Simulation summary

1. SnCa₃O [P6₃/mmc, No. 194]: r²SCAN B_0 56 GPa
2. Sb2Po3 [R-3m]: r2SCAN+D4 B_0 35 GPa
3. Al₁₁Rb₃O₁₈ [P3̄m1, No. 164]: r2SCAN+rVV10 B_0 123 GPa
4. Rb3Ta3W13S32 [P-6]: r²SCAN B_0 35 GPa
5. beta-MoGe2 [I4/mmm]: r2SCAN+rVV10 B_0 183 GPa
6. AuCa₃Si₄ [P6̄, No. 174]: r²SCAN B_0 57 GPa
7. AlCuCa₂As₂Se [P2/m, No. 10]: r²SCAN B_0 65 GPa
8. stannite Cu2CdSnS4 [I-42m]: r2SCAN+rVV10 B_0 75 GPa
9. Zr₈O₂N₇ [P3̄m1, No. 164]: r²SCAN B_0 141 GPa
10. TiWO₁₀P₂ [P4/n, No. 85]: r2SCAN+U+rVV10 B_0 65 GPa
11. NbZr₂CTe [Cmcm, No. 63]: PBEsol B_0 148 GPa
12. Si [P3̄m1, No. 164]: r²SCAN B_0 71 GPa; vs lab value: Si (diamond, Fd-3m): bulk modulus 98 GPa
13. Hf₈PdSb₄Te₈ [R3̄m, No. 166]: r²SCAN B_0 53 GPa
14. chalcopyrite In₀.₅Al₀.₅As [I4̄2d, No. 122]: r2SCAN+rVV10 B_0 69 GPa
15. Sc₂Ge₂O₇ [C2/c, No. 15]: r²SCAN B_0 141 GPa
16. ScErS₃ [Pnma, No. 62]: r²SCAN B_0 82 GPa
17. SnMgCaSiP₄ [Pc, No. 7]: r²SCAN B_0 51 GPa
18. Cu₆AgO₈ [Fm3̄m, No. 225]: r²SCAN B_0 143 GPa
19. K3BeF5 [I4/mcm]: PBEsol B_0 33 GPa
20. W₃Ba₄S₇ [Fm3̄m, No. 225]: r²SCAN B_0 51 GPa
21. Sc₈SbO₃₂As₇ [I4̄2m, No. 121]: r²SCAN B_0 161 GPa
22. RaAcS2 [Fd-3m]: r²SCAN B_0 58 GPa
23. In₃AgPdRh₄Mn₃ [I4̄m2, No. 119]: r²SCAN B_0 145 GPa
24. Y6O6(CN2)2Te [P-3m1]: r²SCAN B_0 120 GPa
25. OsFeLaSi₂ [I4̄m2, No. 119]: r²SCAN B_0 126 GPa
26. SnMgAgNaO₄ [P2₁/c, No. 14]: r2SCAN+rVV10 B_0 118 GPa
27. Ru₃Ge [P6₃/mmc, No. 194]: r²SCAN B_0 262 GPa
28. Ni3Sn-type Al₃La [P6₃/mmc, No. 194]: r²SCAN B_0 65 GPa; vs lab value: bulk modulus 63 GPa (high-pressure equation of state)
29. PbLu6Bi9Te24 [Cm]: r2SCAN+rVV10 B_0 30 GPa
30. ordered MnCoGa₀.₅Al₁.₅ [C2/m, No. 12]: r²SCAN B_0 128 GPa
31. CdBe₄Po₃Te₂ [Imm2, No. 44]: r²SCAN B_0 49 GPa
32. VO₄SeF [P2₁, No. 4]: r2SCAN+rVV10 B_0 33 GPa